Simulation summary

We ran r²SCAN on Zn₂HfTiO₆ (C2/m, no. 12) and found that its theoretical band gap is 2.7 eV. When pyrochlore Cd₂Re₂O₇ is calculated with WC, the density of states within about 0.4 eV of the Fermi level is 0.588 states/eV per atom, the spin polarisation near the Fermi level is -4.10 % and the largest spin moment on one atom is 0.257 μB. We ran r²SCAN on ZnSnN2 (Pmn21) and found that its volume is 14 Å³/atom. When CoNi3GeSi3 (Pm) (+2% biaxial strain in the (001) plane, other dimensions held) is calculated with GGA-PBEsol, the energy relative to the unstrained cell is 12.27 meV/atom and the mean in-plane stress, positive in tension is 7.830 GPa. When Ga3Al (I4/mmm) (at 8 GPa) is calculated with GGA-PBE, the density of states within about 0.2 eV of the Fermi level is 0.394 states/eV per atom and the mean Fermi velocity is 14.84 10⁵ m/s. When Ga₃PAs₂ (Imm2, no. 44) ([001] axis strained uniaxially by -0.75%) is calculated with GFN1-xTB (tight binding), the volume is 23 Å³/atom. We ran SevenNet-0 (machine-learned potential) on Zn₂SSe (P3m1, no. 156) ([11-20] axis strained uniaxially by +2%) and found that its volume is 22 Å³/atom. We ran CHGNet 0.3.0 (machine-learned potential) on RuIr (P-6m2, no. 187) (biaxial ε∥ = -2.4%, (0001) plane) and found that its energy relative to the unstrained cell is 18.08 meV/atom and its mean in-plane stress, positive in tension is -9.575 GPa. Experimentally, GeSe (orthorhombic, Pnma) has a band gap of 1.14 eV (single crystal). When rock-salt GeSe (Fm-3m) is calculated with RPBE, the theoretical band gap is 0.2 eV. We ran LDA on Mg₂SSe (P-4m2, no. 115) (ε_biax = +3.6% in the (001) plane, all other strains zero) and found that its energy relative to the unstrained cell is 19.97 meV/atom and its mean in-plane stress, positive in tension is 3.732 GPa. When YCuOS (Pmm2, no. 25) (biaxial ε∥ = +1.6%, (001) plane) is calculated with GGA-PBEsol, the lowest optical phonon at the zone centre (negative if imaginary) is 87.86 cm⁻¹. When cubic perovskite PbSnO₃ (starting symmetry: Pmmm) is calculated with GGA-PBE, the energy relative to the Pm-3m structure is 0.00 meV/atom.